Calculations on RbZnInAs2 [C2/m] with HSE06 yield a calculated smallest direct gap of 1.034 eV.
With HSE06, we obtain for the (11-20) surface of Zn4SSe3 [P3m1] (5.9 Å film) a calculated smallest direct gap of 3.391 eV.
Calculations on a nanosheet of monoclinic HfPt2S3Se3 [Cm, no. 8] (1 layer) with SCAN+rVV10 yield a calculated smallest direct gap of 1.262 eV.
Calculations on the monoclinic GaAlNSb(0 1 0) surface [Cc, no. 9] (11.2 Å film) with MS1 yield a calculated smallest direct gap of 0.825 eV.
With HSE06, we obtain for the monoclinic SrSnS2(0 0 1) surface [P21/m, no. 11] (11.8 Å film) a calculated smallest direct gap of 0.904 eV.
Calculations on the orthorhombic Cu2GeS2Te(1 0 0) surface [Imm2, no. 44] (3.9 Å film) with HSE06 yield a calculated smallest direct gap of 1.405 eV.
With r2SCAN+D3(BJ), we obtain for the monoclinic ScMoO4F(1 1 0) surface [C2/m, no. 12] (10.5 Å film) a calculated smallest direct gap of 4.088 eV.
Experimentally, SrCuSF (P4/nmm) has a band gap of 3.1 eV. With HSE06, we obtain for tetragonal SrCuSF [P4/nmm, no. 129] a calculated smallest direct gap of 2.804 eV.
With HISS, we obtain for a film, in (100) orientation, of BaMgAsF (about 11 Å thick (on the ordered crystal's own axes), with P for the outermost As) a calculated smallest direct gap of 2.246 eV.
With HISS, we obtain for the Sr2LuNbO6 double perovskite(0 1 0) surface (5.8 Å film) a calculated smallest direct gap of 5.002 eV.
With HISS, we obtain for monoclinic Ga4TeSeS2 [Pm, no. 6] a calculated smallest direct gap of 2.192 eV and a hole mass (harmonic mean over directions) of 0.432 m_e.
Calculations on the triclinic Li5CuO4(1 0 0) surface [P-1, no. 2] (9.9 Å film) with PBEsol+U+D3(BJ) yield a calculated smallest direct gap of 1.259 eV.
With r2SCAN, we obtain for the hexagonal RbZnP(11-20) surface [P63/mmc, no. 194] (6.1 Å film) a calculated smallest direct gap of 1.421 eV.
Calculations on a nanosheet of orthorhombic MgSnO2 [Pmm2, no. 25] (2 layers) with HISS yield a calculated smallest direct gap of 2.486 eV.
With r2SCAN+SOC, we obtain for cubic RbK2P [Fm-3m, no. 225] a calculated smallest direct gap of 1.557 eV.
With N12-SX, we obtain for the rhombohedral Cd3Hg2SeTe4(11-20) surface [R3m, no. 160] (4.5 Å film) a calculated smallest direct gap of 2.362 eV.
With HSE03, we obtain for GaAlBAs3 [Imm2] a calculated smallest direct gap of 1.268 eV.
Calculations on the monoclinic SrTlO2Br(0 0 1) surface [P21/m, no. 11] (16.4 Å film) with HSE06 yield a calculated smallest direct gap of 3.307 eV.
With HSE03, we obtain for the (100) surface of MgZn2Se3 [I-4m2] (8.1 Å film) a calculated smallest direct gap of 2.934 eV.
With HSE06, we obtain for monoclinic Ca2Ge3O8 [C2/m, no. 12] a calculated smallest direct gap of 5.410 eV.
Calculations on orthorhombic Fr4RbBr5 [Immm, no. 71] with r2SCAN+rVV10 yield a calculated smallest direct gap of 4.385 eV.
Calculations on the tetragonal Al2MoO6(1 0 0) surface [P42/mnm, no. 136] (6.7 Å film) with HSE06 yield a calculated smallest direct gap of 2.017 eV.
Calculations on cubic radium difluoride (RaF2) [Fm-3m, no. 225] with r2SCAN+SOC yield a calculated smallest direct gap of 6.681 eV.
Calculations on a nanosheet of tetragonal H4NBr (1 layer) with LDA yield a calculated smallest direct gap of 4.925 eV.
With rVV10, we obtain for a sheet of Ge2SnF8 [C2/m] (1 layer) a calculated smallest direct gap of 3.317 eV.
With HSE06, we obtain for the (100) surface of KTlS [P21/m] (22.2 Å film) a calculated smallest direct gap of 2.376 eV.
Calculations on the trigonal Na6OTe2(10-10) surface [P-3m1, no. 164] (17.6 Å film) with r2SCAN yield a calculated smallest direct gap of 1.775 eV.
Calculations on the (11-20) surface of RbScTe2 [R-3m] (8.5 Å film) with LDA yield a calculated smallest direct gap of 1.328 eV.
Calculations on the orthorhombic Mg2CdS2Se(0 1 0) surface [Cmc21, no. 36] (7.1 Å film) with HISS yield a calculated smallest direct gap of 3.943 eV.
Calculations on trigonal Zn3S2Te [P3m1, no. 156] with HSE06 yield a calculated smallest direct gap of 1.200 eV.
With PBEsol, we obtain for the orthorhombic BeZnS2(0 1 0) surface [Pmn21, no. 31] (14.5 Å film) a calculated smallest direct gap of 2.854 eV.
Calculations on In2SnMoO8 [Cmmm] with PBEsol yield a calculated smallest direct gap of 1.173 eV.